In$_2$Al$_2$S$_5$O (C2, monoclinic) was studied in SevenNet-0 (machine-learned potential), where its volume equals 18.4 Å³/atom.
Within LDA+U, alpha-quartz germanium(IV) oxide is found to have a volume of 12.9 Å³/atom. Experiment gives it a volume of 13.54 Å³/atom (298 K, diffraction).
Within rev-vdW-DF2, Pb3SO6 (P21/m) is found to have a volume of 16.5 Å³/atom. Measurements on it find a volume of 16.23 Å³/atom (diffraction).
Within PET-MAD-S 1.6 (machine-learned potential), HfZrCN (P3m1) is found to have a volume of 12.3 Å³/atom.
Mn2P2As3Cl3 (P31m) was studied in rev-vdW-DF2, where its volume equals 21.1 Å³/atom.
VCoSi (F-43m) was studied in DFT (PBE), where its volume equals 13.2 Å³/atom. Experimentally, VCoSi (Pnma) has a volume of 12.23 Å³/atom (293 K, diffraction).
Within PET-OMat-S+D3(BJ) (machine-learned potential), Bi$_3$SbI$_{12}$ (R3, rhombohedral) is found to have a volume of 41.7 Å³/atom.
Within DFT (PBEsol), TaNbC2 (P-6m2) is found to have a volume of 12.9 Å³/atom.
InGa$_2$AlP$_4$ (Cm, monoclinic) was studied in PET-OMat-S (machine-learned potential), where its volume equals 22.2 Å³/atom.
SiGeO$_4$ (P2$_1$/c, monoclinic) was studied in SevenNet-0 (machine-learned potential), where its volume equals 8.8 Å³/atom.
Within optB88-vdW, TaNb$_2$W$_3$C$_5$ (Cm, monoclinic) is found to have a volume of 11.8 Å³/atom.
Within DFT (PBE), YLuAsBi (R3m, rhombohedral) is found to have a volume of 27.2 Å³/atom.
Within DFT (LDA), In$_3$P$_2$As (Imm2, orthorhombic) is found to have a volume of 25.7 Å³/atom.
ditantalum carbide (Fd$\bar{3}$m, cubic) was studied in DFT (PBE), where its volume equals 14.0 Å³/atom. Experiment gives Ta2C (P-3m1) a volume of 13.77 Å³/atom (293 K, diffraction).
Within DFT (PBE), SrCd2P2 (P-3m1) is found to have a volume of 24.4 Å³/atom.
Li$_3$Ag (Pm$\bar{3}$m, cubic) was studied in DFT (PBEsol), where its volume equals 16.4 Å³/atom.
Within PET-MAD-S 1.6 (machine-learned potential), NbSn$_2$ (Fddd, orthorhombic) is found to have a volume of 22.4 Å³/atom. Measurements on it find a volume of 22.19 Å³/atom (diffraction).
Within rev-vdW-DF2, Fe$_2$VSe$_4$ (C2/m, monoclinic) is found to have a volume of 18.6 Å³/atom.
Within rigid-ion Morse (force field), Ba2ZrSnO6 (Fm-3m) is found to have a volume of 14.4 Å³/atom.
Sc$_2$Co (I4/mcm, tetragonal) was studied in SevenNet-l3i5 (machine-learned potential), where its volume equals 18.7 Å³/atom. Experiment gives it a volume of 19.04 Å³/atom (diffraction).
Within DFT (PBEsol), ZnGeTe$_3$ (Pm, monoclinic) is found to have a volume of 27.5 Å³/atom.
Within PET-OMat-S (machine-learned potential), Co$_5$NiP$_3$ (Amm2, orthorhombic) is found to have a volume of 10.7 Å³/atom.
ThSc3 (Pm-3m) was studied in DFT (r2SCAN), where its volume equals 26.6 Å³/atom.
Within MACE-MPA-0 (machine-learned potential), fcc copper is found to have a volume of 12.1 Å³/atom. In experiments on it, the volume is 11.81 Å³/atom (diffraction).